Q: What does r²SCAN give for B-Ta2O5 [C2/c, #15] (at 2 GPa)?
A: The hole mass (harmonic mean over directions) is 4.285 m_e.

Q: What does WC give for AgTe2Se [I4/mmm, #139] (uniaxial strain ∥ [001]: -1.5%)?
A: The calculated band gap is 0.00 eV.

Q: What does SevenNet-l3i5 (machine-learned potential) give for intermetallic EuIn2Al2 [Imm2, #44]?
A: The formation energy is -0.25 eV/atom.

Q: What does GGA-PBE give for intermetallic Ta2Mo4Fe7 [R-3m, #166]?
A: The volume is 13.3 Å³/atom.

Task: estimate the PET-OMAD-S (machine-learned potential) result for WTiO4 [Pnc2].
Answer: lowest optical phonon at the zone centre (negative if imaginary) -109.8 cm⁻¹

Q: What does bond-order (force field) give for zinc-blende CdSe [F-43m] (+1% biaxial strain in the (001) plane)?
A: The volume is 27.8 Å³/atom.
When unstrained CdSe (P63mc) is measured, the volume is 28.05 Å³/atom (diffraction).

Task: estimate the LDA result for CdZnSSe [P3m1, #156] (-3.6% strain along the [0001] axis, no transverse cell relaxation) (remark: doubtful).
Answer: energy relative to the unstrained cell 12.34 meV/atom

Task: estimate the LDA result for ordered Sb2S1.5Te1.5 [C2/m, #12] (ε_biax = -2% in the (001) plane).
Answer: energy relative to the unstrained cell 5.083 meV/atom and mean in-plane stress, positive in tension -1.490 GPa

Q: What does EAM (force field) give for intermetallic FeCoPtNi [Pmmm, #47]?
A: The lowest optical phonon at the zone centre (negative if imaginary) is 146.7 cm⁻¹.

Task: estimate the r²SCAN result for HfTa4W2C7 (hafnium tantalum tungsten carbide) [R3m, #160] (ε_biax = -1.5% in the (0001) plane).
Answer: volume 10.9 Å³/atom

Q: What does rev-vdW-DF2 give for BSb [P-6m2, #187]?
A: The density is 4.816 g/cm³, the mean distance to the nearest neighbour is 2.157 Å, the lattice constant a is 3.736 Å, the lattice constant c is 7.564 Å and the mean distance from the Sb site to its 3 nearest neighbours is 2.157 Å.

Q: What does WC give for intermetallic Au5Pd3Sn8 [P-3m1, #164]?
A: The density of states within about 0.4 eV of the Fermi level is 0.376 states/eV per atom.

Q: What does GGA-PBEsol give for Zr2CSn MAX phase [P63/mmc, #194] (under biaxial strain of +1.5% in the (0001) plane, other dimensions fixed)?
A: The density of states within about 0.2 eV of the Fermi level is 0.394 states/eV per atom, the energy relative to the unstrained cell is 7.220 meV/atom and the mean in-plane stress, positive in tension is 4.475 GPa.

Task: estimate the PET-MAD-S 1.6 (machine-learned potential) result for WC-type MoN (uniaxial strain ∥ [1-100]: +1%).
Answer: volume 10.1 Å³/atom
As measured, unstrained MoN (P63mc) has a volume of 10.01 Å³/atom (diffraction).

Task: estimate the revPBE result for Sc2InN3 [I4/mmm] (-0.5% biaxial strain in the (001) plane).
Answer: calculated smallest direct gap 0.620 eV

Task: estimate the PET-MAD-S 1.6 (machine-learned potential) result for Hf3TiAl2C2 (hafnium titanium aluminum carbide) [P3m1, #156] (ε_biax = -0.75% in the (10-10) plane).
Answer: energy relative to the unstrained cell 1.824 meV/atom and mean in-plane stress, positive in tension -2.427 GPa

Task: estimate the LDA result for ZnO (zinc oxide) (uniaxial strain ∥ [1-100]: +1.6%).
Answer: calculated smallest direct gap 0.645 eV
In the lab, unstrained ZnO (P63mc) shows a band gap of 3.44 eV.

Q: What does r²SCAN give for B2 NiMn [Pm-3m] (+2% biaxial strain in the (001) plane) (remark: doubtful)?
A: The energy relative to the unstrained cell is 4.736 meV/atom.

Task: estimate the LDA result for C14 YOs2 (ε_biax = -3% in the (0001) plane).
Answer: volume 16.8 Å³/atom

Task: estimate the GGA-PBEsol result for a 2D sheet of ordered W0.5Mo0.5Te2 (biaxially strained in plane by +2%) (remark: doubtful).
Answer: density of states within about 0.2 eV of the Fermi level 0.175 states/eV per atom

Q: What does r²SCAN give for intermetallic NiAg [R-3m, #166]?
A: The net magnetic moment is 0.24 μB/atom.

Task: estimate the GGA-PBE result for Sr2HfSnO6 (strontium hafnium tin oxide) [Fm-3m, #225].
Answer: volume 14.1 Å³/atom

Task: estimate the TPSS result for MgCd2HgSe4 (magnesium cadmium mercury selenide) [Cm, #8] (remark: doubtful: it includes the strain energy of another functional's geometry).
Answer: formation energy -0.67 eV/atom

Task: estimate the LDA result for GeSi2O6 [C2] (+1.6% uniaxial strain along [100]).
Answer: mean electron effective mass 0.60 m_e